DFT results

r2SCAN+rVV10 gives TlI [No. 194] an average volume per atom of 52.5 Å³ per atom. In the lab, TlI (Pm-3m) shows a volume of 36.99 Å³/atom (diffraction).
r2SCAN gives RaAl6Ge2 [I4/mmm] an average volume per atom of 20.9 Å³ per atom.
PBEsol gives LiY2Ga [No. 225] an average volume per atom of 22.6 Å³ per atom.
r2SCAN gives elpasolite (K2NaAlF6) an average volume per atom of 13.2 Å³ per atom. When it is measured, the volume is 13.36 Å³/atom (diffraction).
r2SCAN+rVV10 gives Lu2H3Br2 [No. 166] an average volume per atom of 15.7 Å³ per atom.
r2SCAN predicts that LaRuPO [No. 129] has an average volume per atom of 17.4 Å³ per atom.
r2SCAN predicts that cubic SrF2 [No. 225] has an average volume per atom of 16.2 Å³ per atom. In the lab, it shows a volume of 15.54 Å³/atom (diffraction).
r2SCAN+rVV10 predicts that Hg3SbF6 [No. 162] has an average volume per atom of 16.4 Å³ per atom.